Simulation summary

| compound | symmetry | system | measured | method | remark | result |
|---|---|---|---|---|---|---|
| Cu2HgSiSeTe3 | Cc | - | - | r2SCAN-L | doubtful: it includes the strain energy of another functional's geometry | ΔE relative to the Cm ordered structure (67% unlike pairs) 89.44 meV/atom |
| ordered Cs₀.₅Na₀.₅BiTi₂O₆ | Amm2, orthorhombic | -1% equibiaxial strain in (001) | - | r²SCAN | - | strain-induced change in total energy 1.638 meV/atom; average in-plane stress (tensile positive) -1.812 GPa |
| SrPd₂AsP₃ | Imm2, orthorhombic | -0.8% equibiaxial strain in (010) | - | r2SCAN+SOC | - | calculated E_gap 0.00 eV |
| BaCu₃O₄ | Cmmm, orthorhombic | +2.25% uniaxial deformation along [001], cell otherwise fixed | - | PBEsol | - | DOS near E_F (about ±0.2 eV) 0.338 states/eV per atom; spin polarization near E_F 1.61 %; σ (uniaxial, tension positive) 1.431 GPa |
| HfTa2VS8 | P2/m | - | - | HSE03 | - | total magnetic moment per atom 0.14 μ_B/atom |
| CoNiAg2 | P-6m2 | - | - | TM | doubtful: it includes the strain energy of another functional's geometry | enthalpy of formation 0.37 eV/atom |
| FePt₃Ni₁₂ | P4/mmm, tetragonal | - | - | r²SCAN | doubtful: it includes the strain energy of another functional's geometry | enthalpy of formation -0.09 eV/atom |
| TaAu6Ag | C2/m | - | - | SevenNet-l3i5 (machine-learned potential) | - | B_0 151 GPa |
| C4H4Cl2HgN2 | C2/c | - | - | r2SCAN+D3(BJ) | - | theoretical density 3.464 g/cm3; average nearest-neighbor distance 1.462 Å; unit cell dimension a 10.01 Å; cell length b 12.97 Å; lattice constant c 7.130 Å; conventional-cell β 133.3 ° |
| Bi₃SbSeTe₅ | Pm, monoclinic | -0.5% equibiaxial strain in (001) | - | rev-vdW-DF2 | - | volume 33.2 Å^3/atom |
| CdS (cadmium sulfide) | R3m, rhombohedral | - | CdS (F-43m): volume 24.81 Å³/atom (diffraction) | PBEsol | - | volume 24.8 Å^3/atom |
| ordered Cu₂Zn₀.₅Cd₀.₅SiS₂Se₂ | P1, triclinic | uniaxial strain ε = -0.5% along [010] | - | MACE-MPA-0 (machine-learned potential) | - | volume 20.7 Å^3/atom |